According to HSE03, the (010) surface of CsCl2 [C2/m] (4.7 Å film) (remark: doubtful: it includes the strain energy of another functional's geometry) has a surface energy γ of 0.18 J/m2.
According to r2SCAN, P substituting for In in chalcopyrite CuInS2 [I-42d] (1 in 8) has a cell parameter a of 5.498 Å, a c of 11.12 Å, an average of the 4 shortest interatomic distances from the doping site of 2.440 Å and a ΔV_atom/V_atom of -0.999 %.
At the MACE-MPA-0 (machine-learned potential) level, Cu₂O₅Y₂ [C2/m] shows an E_form of -2.31 eV/atom. In experiments on Cu2O5Y2 (Pna21), the formation enthalpy is -2210 kJ/mol (powder, 298.15 K).
According to PET-OMat-S (machine-learned potential), a neutral Si-on-Co antisite defect in CoRhScSi₂ [I-4m2] (relative to the pure elements, supercell of 25 atoms) has a defect formation energy of 1.44 eV.
According to PBEsol+D3(BJ), a (11-20)-oriented surface of Br₃K [R-3m] (10.6-Å-thick slab) has a surface energy γ of 0.18 J/m2.
According to PBEsol, a (10-10)-oriented surface of CuIn₂Ni₂ [P-3m1] (7.1-Å-thick slab) has a work function φ of 4.44 eV.
According to PBEsol, a (11-20)-oriented surface of Ga₃PdSr₂ [P-6m2] (6.5-Å-thick slab) (remark: doubtful) has a near-Fermi-level density of states (DOS, window half-width ≈ 0.2 eV) of 0.761 states/eV per atom.
According to r2SCAN, a (11-20)-oriented surface of CuNiP₂Sr₂ [P-6m2] (7.9-Å-thick slab) has a near-Fermi-level density of states (DOS, window half-width ≈ 0.2 eV) of 0.582 states/eV per atom.
At the PET-OMat-S (machine-learned potential) level, Co8Fe4Si3Ge [P4/mmm] (remark: doubtful: it relaxed to a cell whose proportions differ from the given one's by over 8%) shows a mean atomic volume of 11.2 Å^3/atom.
According to HSE06, Ca3Zn4 [C2/m] has a near-Fermi-level density of states (DOS, window half-width ≈ 0.4 eV) of 0.568 states/eV per atom.
According to r2SCAN, As substituting for Pt in PtIn2 [Fm-3m] (1 in 8) has a substitutional energy of 1.07 eV.
At the LDA+U level, CaNi₄O₈ [R-3m] shows a maximum local spin moment of 1.744 μ_B.
At the r²SCAN+D3(BJ)-ATM+SOC level, Cu substituting for Mo in MoAl5 [R-3c] (1 in 8) shows a substitutional energy of 2.52 eV.
According to PBEsol+DMFT, Re substituting for Co in CsCl-type CoSi [Pm-3m] (1 in 16) has a maximum long-time d-shell magnetic moment in the paramagnetic phase of 0.419 μ_B and a maximum equal-time d-shell moment of 1.339 μ_B.
According to r2SCAN, a neutral Ta monovacancy (site 3 of 5) in ordered Ta₀.₈₇₅Nb₀.₁₂₅C [P2/m] (relative to the pure elements, supercell of 32 atoms) has a defect formation energy of 4.23 eV.
At the HSE06 level, the (11-20) surface of KInO2 [P63/mmc] (6.6 Å film) shows an ionisation energy of 5.02 eV.